Compound & Space group & System & Theory & Remark & Result & lab value \\
\hline
rhombohedral Co₂Ag₂Cu & No. 160 & V_Co× center (next to 3 Ag, 6 Co and 3 Cu), 35-atom simulation cell & r²SCAN & - & density of electronic states g(E) within roughly 0.4 eV on either side of the Fermi level 0.502 states/eV per atom; spin polarization near E_F -47.47 %; net magnetic moment of the simulation cell (spin only) 24.43 μB; maximum local spin moment 2.012 μB & - \\
tetragonal UAsS(100) & No. 139 & slab thickness = 7.6 Å & CHGNet 0.3.0 (machine-learned potential) & - & surface energy 0.5 J m-2 & - \\
monoclinic Bi₂Te₂Se(010) & No. 11 & slab thickness = 10.8 Å & r²SCAN & doubtful: the cell's symmetry or starting geometry may have kept it from a lower structure & calculated bandgap 0.5 eV & bulk Bi2Te2Se (kawazulite, rhombohedral tetradymite-type, R-3m): band gap = 0.28 eV (295 K, infrared transmission) \\
tetragonal Hf₃Ti₂N₅ & No. 139 & Hᵢ× center, 50-atom supercell, referenced to the pure elements & r²SCAN+D3(BJ)-ATM & - & defect formation enthalpy ΔH_f 1.8 eV & - \\